| Compound | Space group | Case | Method | Remark | Result | lab value |
|---|---|---|---|---|---|---|
| SrRuO3 | Imma | (001)-plane biaxial strain: +1.5% | DFT-LDA | - | theoretical E_g 0.00 eV | unstrained SrRuO3 (Pnma): band gap = 0 eV (a metal, no gap) |
| MnFe | P4/mmm | (100)-plane biaxial strain: -4.5% | PET-OMat-S (machine-learned potential) | - | softest optical mode frequency at q = 0 (negative if unstable) 209.2 cm^-1 | - |
| AgBiS2 | R-3m | +3.6% uniaxial deformation along [11-20] | CHGNet 0.3.0+D3(BJ) (machine-learned potential) | - | cell volume per atom 21.3 Å³/atom | unstrained AgBiS2 (P-3m1): volume = 22.79 Å³/atom (diffraction) |
| rutile GeO2 | P42/mnm | +1.6% uniaxial deformation along [100] | DFT (PBEsol) | without LO-TO splitting | highest optical phonon frequency at Γ 809 cm^-1 | unstrained GeO2 (rutile, P42/mnm): highest zone-centre phonon = 870 cm⁻¹ (single crystal, nonpolarized backscattering Raman) |
| ZrWMo2Si4 | Pmm2 | - | r²SCAN+rVV10 | - | D(E) averaged from about 0.2 eV below to about 0.2 eV above E_F 0.454 states/eV per atom | - |
| CdZn6Se3Te4 | R3m | +3% biaxial strain in (0001), no Poisson relaxation | Stillinger-Weber (force field) | - | strain-induced change in total energy 20.39 meV per atom; ⟨σ_∥⟩ (tension positive) 3.802 GPa | - |
| Li2ZrMoO6 | R3 | at 7.5 GPa | HSE06@PBE | - | theoretical minimum vertical band gap 4.612 eV | - |
| BiSBr | - | two-dimensional (2D) nanosheet, biaxially strained in plane by +1.5% | r2SCAN meta-GGA | - | electron affinity 5.19 eV | - |
| GaSe | - | sheet, +0.5% uniaxial strain along a shortest lattice vector | DFT (PBEsol) | - | softest optical mode frequency at q = 0 (negative if unstable) 53.42 cm^-1 | - |
| half-Heusler NbFeBi | - | - | r2SCAN meta-GGA | - | second-order elastic constant C44 43.63 GPa; Poisson's ratio (Voigt–Reuss–Hill average) 0.326; aggregate compressional wave velocity V_P 4.747 km s⁻¹; S-wave velocity of the polycrystalline material 2.413 km s⁻¹; θ_D from the mean sound velocity 304.9 K | - |
| Ge2BiSb3Te8 | - | two-dimensional (2D) nanosheet | PW91 | doubtful | ionization potential 4.60 eV | - |
| EuBe2Si2O7 | Pmn21 | - | PBE+U | - | cell parameter a 11.70 Å; lattice parameter b 4.891 Å; cell length c 4.666 Å | - |
| GeScSb3Te7 | P3m1 | - | DFT-LDA | - | m_h* (harmonic average over directions) 0.139 m₀ | - |
| MgCdSnGeO6 | R3 | (0001)-plane biaxial strain: -1.5% | PBE0@PBE | - | theoretical E_g 4.09 eV | - |
| ZnO | - | - | rigid-ion Morse (force field) | - | cell volume per atom 11.6 Å³/atom | volume = 11.90 Å³/atom (298 K, diffraction) |
| InGaAs2 | R-3m | on the lattice of InGaSb2 | r2SCAN meta-GGA | - | average distance from each atom to its closest neighbor 2.915 Å; mean distance between the arsenic site and the 6 closest atoms 2.962 Å | - |
| Li3Fe4SbO8 | C2/m | - | PBE+U | - | ΔE_f -1.86 eV/atom | - |
| ZrIn3N4 | Pm-3m | - | DFT-LDA | without LO-TO splitting | highest optical phonon frequency at Γ 478 cm^-1 | - |
| WRe | Cmmm | - | DFT (PBEsol) | - | d_max from W to its first coordination shell 2.710 Å | - |
| CdHgTe2 | P3m1 | (0001)-plane biaxial strain: -1% | HSE06 hybrid DFT | - | theoretical E_g 0.42 eV | - |
| TaMoTe4 | P2/m | - | rVV10 | - | D(E) averaged from about 0.2 eV below to about 0.2 eV above E_F 0.609 states/eV per atom | - |
| KLiH2Te2 | Pm | +1.6% [001] uniaxial strain, lateral dimensions fixed | DFT (PBE) | - | m_e* 0.52 m₀ | - |
| Ge4As2BrI | Cm | - | DFT (PBEsol) | - | cell parameter a 13.44 Å; lattice parameter b 3.981 Å; cell length c 7.278 Å; density ρ 5.654 g/cc; average distance from each atom to its closest neighbor 2.734 Å; β (conventional cell) 102.6 deg | - |
| WMo3O12 | Pm | +1.5% shear strain between [010] and [100] | rev-vdW-DF2 | - | m_h* (harmonic average over directions) 1.802 m₀; strain-induced change in total energy 0.624 meV per atom; shear component of the stress tensor 1.034 GPa | - |